Benchmark for NdAl3B4O12 (R32)

Lattice constant c: calculated: PBEsol 7.278 Å | measured: 7.307 Å (huntite type, single crystal)
Density: calculated: HSE06 4.16 g/cm³; r2SCANh 4.18 g/cm³; PBE 4.04 g/cm³; r2SCAN 4.16 g/cm³ | measured: 4.15 g/cm³ (huntite, from lattice constants)
Lattice constant a: calculated: PBEsol 9.344 Å | measured: 9.342 Å (huntite); 9.341 Å (huntite type, single crystal)
Highest zone-center phonon (calculated without LO-TO splitting): calculated: r2SCANh 1384 cm⁻¹; r2SCAN 1367 cm⁻¹ | measured: 1367 cm⁻¹ (powder, IR absorption in KBr)